Computed values

With DFT-PBEsol, we obtain for BaVNiSb2 (I-4m2) a c13 of 49.58 GPa, a c33 of 58.79 GPa, a c44 of 31.80 GPa, a maximum local spin moment of 1.352 Bohr magnetons, a VRH Poisson's ratio of 0.315 and an aggregate compressional wave velocity V_P of 3.631 km/s. With DFT-PBEsol, we obtain for Y₃Au₂Ga (#123) (remark: without LO-TO splitting) a top zone-centre optical mode of 168 cm^-1. With DFT-r2SCAN, we obtain for Y3Si (Pm-3m) a cell volume per atom of 25.2 Å³ per atom. With DFT-PBEsol, we obtain for ordered Mg₀.₅Zn₀.₅Y (#225) (remark: without LO-TO splitting) a top zone-centre optical mode of 237 cm^-1. Calculations on K₂ScO₆Cl (#225) with DFT-HSE06 yield an E_f of -0.91 eV atom⁻¹. Calculations on MoB4 (P63/mmc) with DFT-PBEsol yield a cell volume per atom of 8.1 Å³ per atom. Calculations on ordered TiSi₀.₇₅Ge₀.₂₅S (#121) with DFT-PBEsol yield a cell volume per atom of 14.6 Å³ per atom. Calculations on Mg2Pd3Sb (P-3m1) (+2.4% biaxial strain in the (0001) plane) with DFT-r2SCAN yield a softest optical mode frequency at q = 0 (negative if unstable) of 57.92 cm^-1. With DD-RSH-CAM, we obtain for ordered Mg₀.₂₅Zn₀.₇₅S₀.₂₅Se₀.₇₅ (#25) a theoretical E_g of 3.40 eV. Calculations on beta-TeO₃ (+3% uniaxial deformation along [0001], cell otherwise fixed) with MACE-MPA-0 (machine-learned potential) yield a ΔE vs. the undeformed cell of 7.927 meV atom⁻¹ and a σ_uniaxial (tensile > 0) of 6.817 GPa. With DFT (LDA), we obtain for SrCa₂As₂ (#164) a c13 of 32.16 GPa, a c33 of 46.21 GPa, a c44 of 34.53 GPa, a VRH Poisson's ratio of 0.274, an aggregate compressional wave velocity V_P of 4.461 km/s and a transverse acoustic velocity v_T in polycrystalline form of 2.489 km/s. With SevenNet-l3i5 (machine-learned potential), we obtain for Sc₂CrN₃ (#139) (remark: not the ground state) a softest optical mode frequency at q = 0 (negative if unstable) of -149.3 cm^-1. With DFT-PBEsol, we obtain for TiZn (#51) (with the lattice vectors of TiAl) a ρ(300 K) of 40.6 μΩ·cm. Calculations on Hg₂PbGeP₄ (#82) with DFT-HSE06 yield a cell volume per atom of 24.4 Å³ per atom. Calculations on Ca₂ThS₄ (#65) (uniaxial [001] strain of -1.5%) with DFT-r2SCAN yield a static dielectric constant ε_0 of 10.9. Calculations on BaPt₂Sn₂ (#139) with DFT-PBEsol yield a cell volume per atom of 24.6 Å³ per atom. Calculations on VAg₃Au (#63) with DFT-PBEsol (remark: not the ground state; doubtful) yield a theoretical E_g of 0.00 eV. Calculations on HfSeH₂ (#160) with mBEEF yield an E_f of -0.73 eV atom⁻¹. With HSE06+D3(BJ), we obtain for ordered VPtS₃Te₀.₅Se₀.₅ (#8) a theoretical E_g of 0.00 eV. Calculations on TiPtCu (#129) (with the lattice vectors of TiPtAu) with LDA (VWN) yield a theoretical E_g of 0.00 eV. Calculations on SrPtGe3 (I4mm) (+1.2% uniaxial strain along [001]) with DFT-HSE06 yield a softest optical mode frequency at q = 0 (negative if unstable) of 93.18 cm^-1. With AM05, we obtain for Hf₂TiSnC₄ (#156) (remark: doubtful: it includes the strain energy of another functional's geometry) an E_f of 0.02 eV atom⁻¹. Calculations on Sc₂CF₂ (#166) (+2.25% biaxial strain parallel to (0001), zero out-of-plane strain) with PET-MAD-S 1.6+D3(BJ) (machine-learned potential) (remark: without LO-TO splitting) yield a top zone-centre optical mode of 652 cm^-1. With DFT-PBEsol, we obtain for ordered Cd₀.₂₅Zn₀.₇₅WO₄ (#3) (remark: without LO-TO splitting) a top zone-centre optical mode of 879 cm^-1. Calculations on BaAgZn2 (R-3m) with DFT (LDA) yield an E_f of -0.19 eV atom⁻¹. With TM, we obtain for TaTiWMo (#216) an E_f of -0.04 eV atom⁻¹. Calculations on BeMg₄S₅ (#119) with DFT-r2SCAN yield a cell volume per atom of 20.9 Å³ per atom. With GFN1-xTB (tight binding), we obtain for ordered Sn₀.₁₂₅Ge₀.₂₅Si₀.₆₂₅ (#25) (-1.2% isotropic strain within the (100) plane) a softest optical mode frequency at q = 0 (negative if unstable) of 40.07 cm^-1. With DFT-PBEsol, we obtain for Zr₆InGa₂N₃ (#12) (with the lattice vectors of Zr₆AlGa₂N₃) a D(E) averaged from about 0.4 eV below to about 0.4 eV above E_F of 0.382 states/eV per atom. Calculations on ScNi2P2 (I4/mmm) with DFT (LDA) yield a cell volume per atom of 12.5 Å³ per atom. Calculations on GaAlN2 (R-3m) (at 3 GPa) with DFT-r2SCAN yield a unit-cell parameter a of 2.909 Å, a cell parameter along the c axis of 28.55 Å, a density of 5.937 g/cm^3, a mean nearest-neighbour distance of 2.048 Å, a smallest first-neighbour distance of gallium of 2.079 Å and a maximum distance from Ga to its first-shell neighbors of 2.089 Å. Calculations on beta-BeO with MS-B86bl yield a cell volume per atom of 7.3 Å³ per atom. When it is measured, the volume is 6.97 Å³/atom (diffraction).